Calculated properties

formula & symmetry & system & functional & remark & highest optical phonon frequency at Γ [1/cm] & experiment \\
\hline
ramsdellite TiO2 & Pnma & at 20 GPa & HISS & without LO-TO splitting & 905 & TiO2 (rutile, P42/mnm) at ambient pressure: highest zone-centre phonon = 826 cm⁻¹ (Raman-active B2g mode) \\
InCl3 & R-3 & at 3 GPa & LDA & without LO-TO splitting & 309 & - \\
Ag2CaSnCl6 & No. 146 & - & PBE0 & without LO-TO splitting & 229 & - \\
B19 TiPt & No. 51 & +2% biaxial (001) strain at constant perpendicular cell length & MACE-MPA-0 (machine-learned potential) & without LO-TO splitting & 192 & - \\
D022 TaAl3 & - & biaxially strained by -0.5% in the (100) plane & PBEsol & without LO-TO splitting & 363 & - \\
chalcopyrite CuAlSe2 & No. 122 & - & r2SCAN & without LO-TO splitting & 367 & - \\
ScGe2GaSeS4 & No. 8 & - & PBEsol & without LO-TO splitting & 299 & - \\
NaBiTi2O6 & No. 146 & - & r2SCAN & without LO-TO splitting & 817 & - \\
monoclinic Ga2O3 & - & ε_[010] = -1%, uniaxial & r2SCAN & without LO-TO splitting & 764 & unstrained Ga2O3 (β, C2/m): highest zone-centre phonon = 763 cm⁻¹ (298 K, Ag(10), highest Raman-active mode) \\
Ga4AlP2As3 & No. 160 & biaxially strained by +1.5% in the (0001) plane & SevenNet-l3i5 (machine-learned potential) & without LO-TO splitting & 366 & - \\
In2GaAlP4 & No. 38 & - & PBEsol & without LO-TO splitting & 416 & - \\
Hf2ZnNi3Al2 & No. 115 & - & PET-OMat-S (machine-learned potential) & without LO-TO splitting & 287 & - \\
Sn2TaSe4Te2 & No. 12 & - & r2SCAN+D3(BJ) & without LO-TO splitting & 218 & - \\
Sr2ZnTe2F2 & No. 115 & - & LDA & without LO-TO splitting & 291 & - \\
MgY3N & No. 221 & +3% biaxial (001) strain at constant perpendicular cell length & HSE06 & without LO-TO splitting & 310 & - \\
Cd3ZnSe3Te & No. 8 & +1.5% strain along the [100] axis, no transverse cell relaxation & Stillinger-Weber (force field) & without LO-TO splitting & 294 & - \\
LiLuAg2P2 & P-3m1 & - & PBEsol & without LO-TO splitting & 360 & - \\
In4AlAs5 & No. 160 & - & PBEsol & without LO-TO splitting & 349 & - \\
BaSnN2 & No. 122 & - & PET-OMAD-S (machine-learned potential) & without LO-TO splitting & 658 & - \\
ZnCdSn2P2As2 & C2 & +3% uniaxial strain along [001] & r2SCAN & without LO-TO splitting & 324 & - \\
Cd3Ga2 & No. 164 & in the Ag3Ga2 lattice & PET-OMat-S (machine-learned potential) & without LO-TO splitting & 214 & - \\
Sr2PtO4 & No. 65 & - & r2SCAN & without LO-TO splitting & 529 & - \\
TiAlSe & No. 129 & - & PBEsol & without LO-TO splitting & 435 & - \\
Ta3Mn3Ir3Al2Tl & Imm2 & -2.25% biaxial strain in the (001) plane & r2SCAN & without LO-TO splitting & 344 & - \\
TaCrC & No. 156 & - & HSE06 & without LO-TO splitting & 690 & - \\
hexagonal HfB2 & - & ε_[11-20] = +1.5%, uniaxial & PET-OMAD-S (machine-learned potential) & without LO-TO splitting & 757 & - \\
Ca2Au2CoNiP4 & No. 21 & - & r2SCAN & without LO-TO splitting & 412 & - \\
27R-SiC & - & ε_[1-100] = -1.5%, uniaxial & HSE06 & without LO-TO splitting & 985 & unstrained SiC (3-layer polytype, F-43m): highest zone-centre phonon = 795 cm⁻¹ (Raman) \\
beta-InSe & P63/mmc & -0.5% uniaxial strain along [11-20] & rVV10 & without LO-TO splitting & 212 & unstrained InSe (P63/mmc): highest zone-centre phonon = 227 cm⁻¹ (micro-Raman at room temperature) \\
Sr6ZrO8 & Fm-3m & at 8 GPa & PBEsol & without LO-TO splitting & 586 & - \\
Ga2TeSe & No. 166 & - & PBEsol & without LO-TO splitting & 165 & - \\
LaBiO2I2 & No. 99 & - & PBEsol & without LO-TO splitting & 445 & - \\